Q: What does LDA give for GaBr₂I (P6₃/mmc) (-1% biaxial strain in the (11-20) plane) (remark: doubtful: it relaxed to a cell whose proportions differ from the given one's by over 8%)?
A: The energy relative to the unstrained structure is 0.605 meV/atom and the avg. in-plane stress (+ = tension) is -0.245 GPa.

Q: What does PBEsol give for tungsten (+2.25% uniaxial strain along [110]) (remark: doubtful)?
A: The energy relative to the unstrained structure is 8.951 meV/atom.

Task: estimate the HISS+SOC result for LaPbS₂F (P4/nmm).
Answer: calculated energy band gap 0.85 eV

Q: What does MACE-MPA-0 (machine-learned potential) give for Zr3MnO (Pm-3m) (remark: without LO-TO splitting)?
A: The ω_max(Γ) is 377 cm⁻¹.

Task: estimate the PET-OMAD-S (machine-learned potential) result for Nb2BP (P63/mmc).
Answer: heat of formation -0.88 eV atom⁻¹

Task: estimate the HSE06+D3(BJ) result for vanadium(V) oxide (P-1) (-1% uniaxial strain along [100]).
Answer: mean atomic volume 12.7 A^3/atom
When unstrained V2O5 (Pmmn) is measured, the volume is 12.91 Å³/atom (diffraction).

Q: What does PBEsol on HSE06 bands + spin-orbit coupling give for AlB₂N₂P (I-4m2)?
A: The one-third of the trace of the electron mobility tensor at 300 K is 394.2 cm2/V·s, the basal-plane electron mobility at 300 K is 522.0 cm2/V·s, the μ_e,∥c (300 K) is 138.6 cm2/V·s, the electron mobility μ_e in the loading direction at T = 300 K is 138.6 cm2/V·s, the average electron mobility perpendicular to the stress at 300 K is 522.0 cm2/V·s and the directionally averaged hole mobility at 300 K is 148.8 cm2/V·s.

Task: estimate the LDA result for Cd3Hg3S2Se4 (P-3m1) (on the lattice of Cd3Sn3S2Se4).
Answer: density of states within about 0.4 eV of the Fermi energy 0.399 states/eV per atom

Task: estimate the MS-PBEl result for the Zr-Zn-Cu compound ZrZnCu (P-6m2).
Answer: mean atomic volume 15.9 A^3/atom

Q: What does r2SCAN give for HgZn₆S₆Se (R3m)?
A: The mean atomic volume is 20.8 A^3/atom.

Q: What does HSEsol give for the V-Mo-Cr compound V₂MoCr (Fm-3m)?
A: The density of states within about 0.2 eV of the Fermi energy is 0.632 states/eV per atom and the average v_F is 6.731 10⁵ m/s.

Task: estimate the r2SCAN result for magnesium zinc cadmium telluride (MgZn₂CdTe₄) (Pm).
Answer: heat of formation -0.68 eV atom⁻¹

Q: What does LDA give for cesium thallium indium iodide (Cs₂TlInI₄) (P2/m)?
A: The incompressibility is 18 GPa.

Task: estimate the PBEsol result for BeMgGe₂P₄ (I-4) (-2.4% biaxial strain in the (001) plane).
Answer: energy relative to the unstrained structure 8.678 meV/atom and avg. in-plane stress (+ = tension) -3.062 GPa

Task: estimate the PBEsol result for the Ti-Pd-Ni-Ga compound TiPdNiGa (F-43m).
Answer: density of states within about 0.2 eV of the Fermi energy 0.828 states/eV per atom, average v_F 2.821 10⁵ m/s, G_H 29.61 GPa, modulus of elasticity (Hill average) 84.21 GPa, elastic stiffness constant C11 188.0 GPa and elastic stiffness constant C12 175.9 GPa

Q: What does r2SCAN+rVV10 give for zirconium triselenide (P2₁/m)?
A: The calculated smallest valence-to-conduction band gap at the same k-point is 0.893 eV.